Computed values

## In3VO4 (Imm2)
r2SCAN results
lattice parameter a: 5.763 angstrom
unit-cell parameter b: 7.684 angstrom
lattice constant c: 6.698 angstrom
mass per unit volume: 5.144 g/cm³
mean NN distance: 1.976 angstrom
mean V–neighbor distance (4 nearest neighbors): 1.730 angstrom

## KTaO3 (Pm-3m), substitutional Bi on the Ta site, substituted fraction x = 1/8
r2SCAN results
lattice parameter a: 4.009 angstrom
⟨d⟩ from the doped site to its 6 NNs: 2.060 angstrom
relative change in volume per atom: 1.412 %

## CuS2C2O6F6 (P-1)
r2SCAN+D3(BJ) results
lattice parameter a: 4.748 angstrom
unit-cell parameter b: 4.911 angstrom
lattice constant c: 10.59 angstrom
mass per unit volume: 2.826 g/cm³
mean NN distance: 1.424 angstrom
mean spacing of neighbouring layers: 10.31 angstrom
experiment: a = 4.99 Å (synchrotron X-ray powder diffraction, on the paper's own axes)

## PbSe2 (I4/mcm), substitutional P on the Se site, substituted fraction x = 1/16
r2SCAN results
lattice parameter a: 6.437 angstrom
lattice constant c: 7.846 angstrom
mean shortest interatomic distance from the doping site: 2.266 angstrom
relative change in volume per atom: -0.708 %